DFT results

| crystal | symmetry | system | method | remark | result | expt. |
|---|---|---|---|---|---|---|
| W | Im-3m | (111) surface, 10.9 Å film | r2SCAN+rVV10 | - | computed band gap 0.00 eV | bulk W (Im-3m): band gap = 0 eV (a metal, no gap) |
| titanium tin oxide (TiSn₂O₆) | C222 | - | PBE | - | volume 22.4 Å³/atom | - |
| vanadium oxide (VO₂) | - | (100) thin film, t ≈ 11 Å, outermost O atoms replaced with S | PBEsol | - | work function 5.80 eV | - |
| LiCrSSe | R3m | neutral S-on-Se antisite, 28-atom cell, from the pure elements | RPBE | doubtful: it includes the strain energy of another functional's geometry | defect formation energy -0.39 eV | - |